Simulation summary

Compound & Space group & Case & Functional & Remark & Result & observed \\
\hline
WC-type molybdenum monocarbide & - & (112̄0) slab, 8.7 Å thick layer & DFT (PBEsol) & - & DOS near EF (about ±0.2 eV) 0.451 states/eV per atom & - \\
epsilon-titanium(II) oxide & - & (101̄0) slab, 11.4 Å thick layer & DFT-LDA & - & DOS near EF (about ±0.2 eV) 0.581 states/eV per atom & - \\
Ni₂Co₃ & C2/m, No. 12 & (001) slab, 7.7 Å thick layer & DFT (PBEsol) & - & DOS near EF (about ±0.2 eV) 1.299 states/eV per atom; spin polarisation in the vicinity of the Fermi level -72.95 %; maximum spin magnetic moment on a single atom 1.844 μB & - \\
H₂CoO₂ & P3̄m1, No. 164 & 2D sheet, 3 layers thick & rev-vdW-DF2 & - & DOS near EF (about ±0.2 eV) 0.895 states/eV per atom; spin polarisation in the vicinity of the Fermi level -99.87 %; maximum spin magnetic moment on a single atom 2.611 μB & - \\
titanium(II) selenide & Pnma, No. 62 & (001) slab, 12.3 Å thick layer & DFT (PBEsol) & - & DOS near EF (about ±0.2 eV) 1.113 states/eV per atom & - \\
Ni₂CoMn & Pmmm, No. 47 & (110) slab, 4.1 Å thick layer & DFT (PBEsol) & not the ground state; doubtful & DOS near EF (about ±0.2 eV) 1.280 states/eV per atom; spin polarisation in the vicinity of the Fermi level -59.14 %; maximum spin magnetic moment on a single atom 3.400 μB & - \\
ScPt3 & - & (111) film, about 9 Å thick, with La for the outermost Sc & r²SCAN+rVV10 & - & DOS near EF (about ±0.2 eV) 0.850 states/eV per atom & - \\
2H-NbS2 & P63/mmc & sheet, 4 layers & rSCAN & - & DOS near EF (about ±0.2 eV) 0.838 states/eV per atom & - \\
L11 PtPd & R-3m & (11-20) surface, 5.6 Å film & DFT (PBE) & - & DOS near EF (about ±0.2 eV) 1.986 states/eV per atom & - \\
metallic rhodium & - & (111) slab, 4.4 Å thick layer & DFT (PBEsol) & - & DOS near EF (about ±0.2 eV) 1.841 states/eV per atom & - \\
LuMg & - & thin film exposing the (112̄0) face, film thickness ~10 Å & PW91 & - & DOS near EF (about ±0.2 eV) 1.385 states/eV per atom & - \\
ordered Ta₀.₂₅Nb₀.₇₅Ru & - & thin film exposing the (010) face, about 12 Å thick, orientation given in the ordered crystal's axes, with tungsten in place of the outermost niobium & DFT (PBE) & - & DOS near EF (about ±0.2 eV) 0.816 states/eV per atom & - \\
WNb & Cmme, No. 67 & - & DFT (PBE) & - & DOS near EF (about ±0.2 eV) 0.621 states/eV per atom & - \\
Ag₂W₃ & Fmmm, No. 69 & - & AM05 & - & DOS near EF (about ±0.2 eV) 0.542 states/eV per atom & - \\
MoTaN & P4/nmm, No. 129 & - & r2SCAN meta-GGA & - & DOS near EF (about ±0.2 eV) 0.265 states/eV per atom & - \\
hexagonal nickel monoantimonide & - & (101̄0) slab, 6.8 Å thick layer & DFT-LDA & - & DOS near EF (about ±0.2 eV) 0.850 states/eV per atom & - \\
TaTiO₄ & Cmmm, No. 65 & - & DFT (PBEsol) & - & DOS near EF (about ±0.2 eV) 0.537 states/eV per atom; spin polarisation in the vicinity of the Fermi level 38.24 %; maximum spin magnetic moment on a single atom 0.398 μB & - \\
PbMg & C2/m, No. 12 & - & DFT (PBEsol) & - & DOS near EF (about ±0.2 eV) 0.429 states/eV per atom; average electron speed at the Fermi level 9.337 10⁵ m/s & - \\
Mg₂Sb₃ & P3̄m1, No. 164 & (112̄0) slab, 7.2 Å thick layer & r2SCAN meta-GGA & - & DOS near EF (about ±0.2 eV) 0.448 states/eV per atom & - \\
NbSi2 & - & (0001) film, about 9 Å thick, with Ta for the outermost Nb & DFT-LDA & - & DOS near EF (about ±0.2 eV) 0.775 states/eV per atom & - \\
C54 titanium disilicide & - & (001) slab, 4.3 Å thick layer & DFT (PBE) & - & DOS near EF (about ±0.2 eV) 0.784 states/eV per atom & - \\
InCr₂ & I4/mmm, No. 139 & (110) slab, 4.3 Å thick layer & DFT (PBEsol) & - & DOS near EF (about ±0.2 eV) 1.023 states/eV per atom & - \\
LiZrNbCu & Pmm2 & - & r2SCAN meta-GGA & - & DOS near EF (about ±0.2 eV) 0.723 states/eV per atom & - \\
rock-salt zirconium(III) nitride & - & (001) slab, 6.8 Å thick layer & DFT (PBE) & - & DOS near EF (about ±0.2 eV) 0.320 states/eV per atom & - \\
PtRhO₄ & Cmmm, No. 65 & (010) slab, 12.8 Å thick layer & WC & - & DOS near EF (about ±0.2 eV) 0.612 states/eV per atom & - \\
cobalt metal & Fm3̄m, No. 225 & - & DFT (PBE) & - & DOS near EF (about ±0.2 eV) 1.126 states/eV per atom; average electron speed at the Fermi level 3.823 10⁵ m/s; spin polarisation in the vicinity of the Fermi level -73.39 %; maximum spin magnetic moment on a single atom 1.681 μB & Co (cubic close-packed (fcc), nanocrystalline, Fm-3m): ordered moment = 1.8 μB (film, 21.6 nm, for Co, 300 K, SQUID magnetometry) \\
NbHfCN & R3m, No. 160 & - & DFT (PBE) & - & DOS near EF (about ±0.2 eV) 0.338 states/eV per atom; average electron speed at the Fermi level 6.561 10⁵ m/s & - \\
TiMnS₂Br₂ & Pmm2, No. 25 & - & rev-vdW-DF2 & - & DOS near EF (about ±0.2 eV) 0.641 states/eV per atom; spin polarisation in the vicinity of the Fermi level -5.29 %; maximum spin magnetic moment on a single atom 3.717 μB & - \\
Ti₃Pb & P6₃/mmc, No. 194 & (0001) slab, 4.7 Å thick layer & DFT (PBE) & - & DOS near EF (about ±0.2 eV) 1.927 states/eV per atom & - \\
Hg₂Pr & P6/mmm, No. 191 & (112̄0) slab, 5.1 Å thick layer & r2SCAN meta-GGA & not the ground state & DOS near EF (about ±0.2 eV) 1.595 states/eV per atom; spin polarisation in the vicinity of the Fermi level 47.04 %; maximum spin magnetic moment on a single atom 2.549 μB & - \\
RuTiGe & - & thin film exposing the (001) face, about 12 Å thick, orientation given in the ordered crystal's axes, with silicon in place of the outermost titanium & DFT (PBE) & - & DOS near EF (about ±0.2 eV) 0.480 states/eV per atom & - \\
AuCoSi₂ & Pmn2₁, No. 31 & - & DFT (PBEsol) & - & DOS near EF (about ±0.2 eV) 0.360 states/eV per atom & - \\